SOGGA predicts that orthorhombic SrCa3Se4 (No. 74) has a formation energy of -1.98 eV atom⁻¹.
HSE06+D3(BJ) gives a substitutional cadmium impurity at the silicon site in monoclinic SiS2 (No. 14) (1/12 substitution) a theoretical width of the largest electronic gap close to EF of 2.884 eV and a theoretical occupied-unoccupied gap of 2.884 eV.
r2SCAN predicts that orthorhombic Cd4ZrTiO8 (No. 17) has a CBM effective mass of 0.39 m₀.
rVV10 gives a freestanding sheet of monoclinic TiMoSeTe3 (No. 12) (1-layer-thick film) an energy of cleavage of 0.50 J/m2.
PET-OMat-S (machine-learned potential) gives orthorhombic Mn2Fe3Co6Ge (No. 71) a volume per atom of 11.7 Å³/atom.
WC gives Ag3Cu (P4/mmm) a volume per atom of 15.5 Å³/atom.
PBEsol predicts that Te substituting for P in CrCoP (Pnma) (1 in 8) has a lattice constant a of 5.732 Å, a b of 3.527 Å, a c-axis length of 6.693 Å, a mean dopant–neighbour distance over the 9 closest atoms of 2.494 Å and an atomic volume change ΔΩ/Ω0 of 5.330 %.
HSE06 gives the (010) face of monoclinic Rb2P2MnS6 (No. 14) (thickness t = 12.2 Å) a theoretical band gap Eg of 3.38 eV.
HSE06 gives the (001) surface of TiNiAl2 (Cmcm) (12.5 Å film) a DOS within ~0.2 eV of EF of 0.387 states/eV per atom.
r²SCAN+rVV10 predicts that a neutral Se interstitial in WMo3Se5Te3 (Pm) (24-atom cell) has a displacement d_max of the most displaced host atom of 1.637 Å.
HSE06 gives tetragonal Y5InTe4 (No. 87) a theoretical band gap Eg of 0.00 eV.
r2SCAN gives the (100) face of tetragonal BeZnGe2As4 (No. 82) (thickness t = 13.8 Å) a specific surface energy of 1.07 J/m2.
r²SCAN+rVV10 gives a substitutional tantalum impurity at the hafnium site in monoclinic Ba2HfSe4 (No. 11) (1/4 substitution) a total magnetization of the cell of 1 μB and a largest atomic spin magnetic moment of 0.486 μB.
optB86b-vdW predicts that a neutral zirconium antisite on the germanium site in monoclinic Zr4GeP2 (No. 11) (28-site supercell, all Δμ = 0 relative to the elemental phases) (remark: doubtful: it includes the strain energy of another functional's geometry) has an energy of formation of 3.44 eV.
HSEsol predicts that the (100) face of tetragonal FeRhCu2 (No. 119) (thickness t = 7.3 Å) has a DOS within ~0.2 eV of EF of 0.319 states/eV per atom, a spin polarization near the Fermi level of -42.91 % and a largest atomic spin magnetic moment of 3.628 μB.
MN15 predicts that trigonal Th2NAsO (No. 156) has a theoretical width of the largest electronic gap close to EF of 2.563 eV and a theoretical occupied-unoccupied gap of 2.563 eV.
PBEsol gives a substitutional bismuth impurity at the tin site (11-fold site) in rhombohedral Sc2Rh3Sn2 (No. 160) (1/8 substitution) a substitution energy E_sub of 0.34 eV.
PBEsol predicts that a neutral Ir-on-Ge antisite (5-fold site) in IrGe2 (C2/m) (36-atom cell, Ge-rich) has an energy of formation of 2.59 eV.
PBEsol predicts that a neutral phosphorus vacancy defect (site 2 of 4) in monoclinic In3Ga2P4As (No. 8) (cell size N_atoms = 30) has a theoretical width of the largest electronic gap close to EF of 0.605 eV and a theoretical occupied-unoccupied gap of 0.000 eV.
r2SCAN gives tetragonal Sr2CuGaO3S (No. 129) a theoretical minimum direct band gap of 1.192 eV. Measurements on Sr2CuGaO3S (P4/nmm) find a band gap of 2.43 eV (powder, diffuse reflectance).
PBEsol predicts that hexagonal BeO (No. 176) has a theoretical width of the largest electronic gap close to EF of 6.412 eV and a theoretical occupied-unoccupied gap of 6.412 eV. In the lab, BeO (wurtzite, P63mc) shows a band gap of 10.59 eV.
PBEsol gives the (110) surface of Sn3AsTe2 (I4/mmm) (12.1 Å film) a specific surface energy of 0.24 J/m2.
PBEsol predicts that cubic FrKScAgCl6 (No. 216) (remark: doubtful: the cell and its end members may not have kept one structure) has an alloy formation enthalpy from the Fm-3m parent compounds Fr2ScAgCl6 and K2ScAgCl6 of 1.841 meV/atom.
SCAN predicts that a neutral calcium antisite on the ruthenium site in tetragonal CaRu2BGe2 (No. 123) (cell size N_atoms = 24) has a DOS within ~0.4 eV of EF of 0.290 states/eV per atom.